Simulation summary

formula & symmetry & case & functional & remark & IP [eV] & expt. \\
\hline
diamond cubic Si(0 0 1) slab & Fd$\bar{3}$m, cubic & hydrogen-terminated film, 5.4 Å thick & AM05 & - & 5.30 & - \\
GaAlAs$_{2}$(0 1 0) slab & Pmc2$_{1}$, orthorhombic & 13.8 Å thick & DFT (PBE) & - & 5.03 & - \\
HfS$_{3}$ & - & freestanding sheet & DFT (PBE) & - & 5.88 & - \\
InGaAsSb(11$\bar{2}$0) slab & P3m1, trigonal & 8.6 Å thick & vdW-DF-cx & - & 4.84 & - \\
HgTe & - & slab model of the (110) surface, thickness ≈ 12 Å, Se substituted for the outermost Te & SCAN & - & 5.19 & - \\
LiGaO$_{2}$(1 1 0) slab & P4/mmm, tetragonal & 4.2 Å thick & r2SCAN meta-GGA & - & 6.13 & - \\
HfTiN$_{2}$Cl$_{2}$ & P2$_{1}$/m, monoclinic & freestanding sheet, 2 layers thick & vdW-DF-cx & - & 6.41 & - \\
Ge3SSeTe(11-20) & No. 156 & 9.9 Å thick film & PBE0@PBE & - & 5.20 & - \\
zinc-blende GaP & F-43m & (110) surface, 7.8 Å film & r2SCAN meta-GGA & - & 5.63 & ionisation energy = 6.01 eV ((110) face) \\
MoSeTe & P$\bar{3}$m1, trigonal & freestanding sheet, 2 layers thick & PBE+SOC & - & 5.37 & - \\
α-GeSe & - & freestanding sheet, 2 layers thick & HSE06@PBE & - & 4.81 & GeSe (orthorhombic (GeS-type, Pnma)): ionisation energy = 5.47 eV (photoemission) \\
Bi4S3Te3 & Cm & sheet, 2 layers & PBE+D3(BJ) & doubtful & 4.66 & - \\
zinc-blende GaAs(1 1 0) slab & - & 6.0 Å thick & HSE06@PBE & - & 5.39 & ionisation energy = 5.56 eV ((110) face) \\
CdZn2Te3 & P3m1 & (11-20) surface, 8.9 Å film & DFT (PBEsol) & - & 5.31 & - \\
Mg2CdZnO4 & P3m1 & (11-20) surface, 5.0 Å film & DFT (PBE) & - & 5.62 & - \\
BaHfTe$_{3}$(1 0 0) slab & Pnma, orthorhombic & 16.1 Å thick & DFT (PBEsol) & - & 5.15 & - \\
MgZn$_{2}$O$_{3}$(0 1 0) slab & Imm2, orthorhombic & 9.7 Å thick & r2SCAN meta-GGA & - & 6.31 & - \\
Ge$_{2}$SSe & P2$_{1}$/m, monoclinic & freestanding sheet, 2 layers thick & rev-vdW-DF2 & - & 4.88 & Ge2SSe (alloy, Pnma): ionisation energy = 5.6 eV (XPS) \\
Pb5S2Se2Te & R-3m & (11-20) surface, 4.3 Å film & HSE03 & - & 5.00 & - \\
chalcopyrite AgInSe$_{2}$(1 1 0) slab & - & 6.6 Å thick & DFT-LDA & - & 5.77 & - \\
Ge2SeTe & Cm & (010) surface, 8.1 Å film & HSE06@PBE & - & 5.14 & - \\
GaAlO3 & R-3 & (11-20) surface, 4.9 Å film & DFT (PBE) & - & 6.74 & - \\
chernovite-(Y) (YAsO$_{4}$) & - & (1 1 0)-oriented surface, 5.0 Å thick & MS2 & - & 7.74 & - \\
BiSb$_{3}$Te$_{6}$ & - & freestanding sheet & DFT (PBE) & - & 5.11 & - \\
2H-CuInO$_{2}$(11$\bar{2}$0) slab & P6$_{3}$/mmc, hexagonal & 8.4 Å thick & DFT (PBE) & - & 4.60 & - \\
SrCl$_{2}$ & - & slab model of the (010) surface, thickness ≈ 13 Å, Br substituted for the outermost Cl & HSE06 hybrid DFT & - & 8.03 & - \\
Hg2SeTe & Pmc21 & (110) surface, 3.9 Å film & r²SCAN+rVV10 & - & 5.29 & - \\
MgS & P63mc & (10-10) surface, 10.5 Å film & HSE06@PBE & - & 5.04 & - \\
c-BAs(1 1 0) slab & - & 15.3 Å thick & r2SCAN meta-GGA & - & 5.28 & - \\
HfZr$_{2}$TiS$_{8}$ & Amm2, orthorhombic & freestanding sheet, 1L nanosheet & DFT-LDA & - & 6.36 & - \\
Ga$_{4}$AsSb$_{3}$(0 1 0) slab & Cm, monoclinic & 4.3 Å thick & DFT (PBEsol) & - & 4.92 & - \\
C & Fd-3m & (110) surface, 20.1 Å film, hydrogen-capped & HSE06@PBE & - & 3.52 & - \\